DFT results

* NbZrMo4 in F-43m: MACE-MPA-0 (machine-learned potential) incompressibility 193 GPa
* ZnGa2GeO6 in P-3m1: r²SCAN+D3(BJ) mean atomic volume 11 Å³/atom
* Cd2STe in P-4m2, +3.6% axial strain in the [100] direction: PET-MAD-S 1.6 (machine-learned potential) mean atomic volume 30 Å³/atom
* Ag2GaInSeTe3 in P1, under an applied pressure of 6 GPa: r²SCAN (remark: doubtful: this method may have relaxed the cell to another structure than the given one) lowest q = 0 optical phonon frequency ν_opt (minus sign if imaginary) 19.77 1/cm
* GaO2V in R-3m: GGA-PBEsol mean atomic volume 11 Å³/atom
* Al3AsP2 in Pmn21: r²SCAN (remark: doubtful) conduction-band effective mass 0.32 m_0
* As3Au4Ba2Ca2P in Cm, under an applied pressure of 1 GPa: r²SCAN first-shell Ca bond distance (max.) 3.257 Å, ΔV/V -1.608 %
* YAu in P63/mmc: r²SCAN computed electronic band gap 0.0 eV
* CaRuSn in P4/nmm: PET-OMat-S (machine-learned potential) mean atomic volume 24 Å³/atom
* Ba4SbBiO in I4mm: HSE conduction-band effective mass 0.23 m_0
* Ge6HfTaTi in P2: r²SCAN mean atomic volume 16 Å³/atom
* OSe3Te in P1, (010)-plane biaxial strain: -1%: GGA-PBEsol lowest q = 0 optical phonon frequency ν_opt (minus sign if imaginary) 36.14 1/cm
* bismuth sulfide (Bi2S3) in R-3c: GGA-PBEsol G_VRH 11.05 GPa, VRH Young's modulus 31.06 GPa, C11 67.54 GPa, C12 52.23 GPa, C13 47.36 GPa; vs expt.: Bi2S3 (Pnma): Young's modulus 41.5 GPa
* Ga4Pt3Y in P4/mmm: LDA DOS near E_F (about ±0.2 eV) 0.466 states/eV per atom
* Al2As3Ga in I-4m2: PET-MAD-S 1.6+D3(BJ) (machine-learned potential) lattice thermal conductivity at 300 K, averaged over x, y and z 43.34 W/m·K, κ_L (⊥ c, 300 K) 46.81 W/m·K, average lattice thermal conductivity of the isotopically pure crystal at 300 K 43.84 W/m·K
* La2O4SeTeY2 in Amm2, (001)-plane biaxial strain: -2%: MACE-MPA-0+D3(BJ) (machine-learned potential) mean atomic volume 19 Å³/atom
* LuIn2S4 in Imma: PET-MAD-S 1.6 (machine-learned potential) mean atomic volume 25 Å³/atom
* RbNaTeBr4Cl2 in C2: HLE16 ε_∞ (isotropic average) 2.625, static refractive index n(0) averaged over directions 1.620
* ScAgSe2 in C2/m: r²SCAN mean atomic volume 24 Å³/atom
* CaN3Ti2 in Immm: MACE-MPA-0 (machine-learned potential) G_VRH 84.90 GPa, VRH Young's modulus 214.5 GPa, ν (Hill average) 0.263, longitudinal wave velocity of the polycrystalline aggregate 8.012 km s⁻¹, polycrystalline transverse sound velocity 4.542 km s⁻¹, θ_D from the mean sound velocity 657.5 K
* Cd2Mg3Se6Zn in P-4m2: PET-OMat-S (machine-learned potential) (remark: without LO-TO splitting) ω_max(Γ) 313 1/cm
* C2Y3 in P-3m1: r²SCAN ρλ figure of merit for c-axis transport 280.7 10⁻¹⁶ Ω m²
* CoGeMg in P4/nmm: r²SCAN length of lattice vector a 3.856 Å, unit-cell edge length c 6.114 Å, crystallographic density D_x 5.693 g/cm3, average nearest-neighbour interatomic distance 2.491 Å, shortest Co–neighbor distance in the first coordination shell 2.367 Å, first-shell Co bond distance (max.) 2.367 Å; vs expt.: a = 3.896, c = 6.193 Å (X-ray diffraction)
* Ag3FS in R3: PBEsol+D3 C13 62.30 GPa, C33 79.62 GPa, C44 10.29 GPa, ν (Hill average) 0.428, longitudinal wave velocity of the polycrystalline aggregate 3.399 km s⁻¹, polycrystalline transverse sound velocity 1.202 km s⁻¹
* HfZr2SiO8 in P-42m, on the lattice of HfZr2TiO8: r²SCAN lowest q = 0 optical phonon frequency ν_opt (minus sign if imaginary) 78.79 1/cm, ε_∞ (isotropic average) 4.606, static refractive index n(0) averaged over directions 2.146, Δn (n_e − n_o) -0.009
* Ca3OSi in Imma: HSE length of lattice vector a 6.645 Å, unit-cell parameter b 9.400 Å, unit-cell edge length c 6.668 Å, crystallographic density D_x 2.620 g/cm3, average nearest-neighbour interatomic distance 2.508 Å, shortest Ca–neighbor distance in the first coordination shell 2.360 Å; vs expt.: a = 6.67, b = 9.43, c = 6.67 Å (powder X-ray diffraction, on the paper's own axes)
* Al3In2Sb5 in I-4m2: GGA-PBEsol computed minimum direct band gap 0.652 eV
* silicon phosphide (SiP) in R3m, +1% axial strain in the [1-100] direction: rev-vdW-DF2 E_strain 1.008 meV per atom, uniaxial tensile stress (negative in compression) 1.586 GPa
* AlHf2N4Y3 in Cm: r²SCAN+D3(BJ) mean bond length at the Al site for 3-fold coordination 2.376 Å, mean bond length at the Y site for 3-fold coordination 2.428 Å
* CoHfNiZr in Amm2, (001)-plane biaxial strain: -2%: r²SCAN+rVV10 mean atomic volume 16 Å³/atom
* Ge3Si6Sn in I-4m2: optB86b-vdW computed minimum direct band gap 0.314 eV
* BaHf2O6Pb in Cm: HISS conduction-band effective mass 0.56 m_0